Simulation summary

Crystal	Space group	Case	expt.	Functional	Remark	Calculated band gap [eV]
CdI2-type SiS₂	P3̄m1	+1.5% (0001) biaxial strain	-	BEEF-vdW	-	1.60
MgZn₄Se₅	R3m	-	-	HSE06	-	2.54
Sr2ScAgF8	I4/mmm	-	-	DD-RSH-CAM	-	8.89
Hg₂Mg₂Se₃Te	P4̄m2	-	-	HSE06	-	0.99
InGaP2	Pmn21	-	InGaP2 (alloy, F-43m): band gap 1.9 eV (295 K)	HSE06	-	1.75
hexagonal PdTe	-	-	band gap 0 eV (a metal, no gap)	rev-vdW-DF2	-	0.00
Ca₂SnSe₃	P3̄m1	-	-	DSH	-	2.09
Ir5Co	P4/mmm	-	-	HISS	-	0.00
CrMo₂Pd₆Zn₃	Cmmm	-	-	r²SCAN	not the ground state	0.00
SrAl₃Si	I4mm	-	-	MS-PBEl	-	0.00
TiMo₂CN₂	P3m1	-	-	optB86b-vdW	-	0.00
Zr₄CoCu	Cmmm	-	-	HSE06	-	0.00
Zn₂SnSiP₄	I4̄	-	-	HSE06	-	1.96
TaNb₂C₃	P6̄m2	keeping the TaMo₂C₃ lattice	-	WC	-	0.00
MgZrIrIn	F-43m	+3% uniaxial strain along [110], other dimensions held	-	MS2	-	0.67
AgCuIn2S4	I-42m	-	-	LDA	-	0.00
ZrOSe	P4/nmm	keeping the ZrOS lattice	-	rev-vdW-DF2	-	0.25
Ca₄Pt₂FeNiN₂	I4/mmm	-	-	GGA-PBEsol	-	0.00
CuInSnTe4	I-4	-	-	LDA	doubtful: the gap is so narrow that the bands may be crossed or inverted	0.11
W4Nb3Mo	Cm	-0.75% biaxial strain in the (001) plane	-	HSE06	-	0.00
Ge7C3	Imm2	-	-	GGA-PBEsol	-	0.00
Cd₂TiSe₂S₂	Fmm2	-	-	mTASK	-	1.97
In₂Al₂N₃P	C2	-	-	AM05	-	0.46
HfZrO4	Pmmn	2 + 2 superlattice	-	GLLB-SC	-	7.38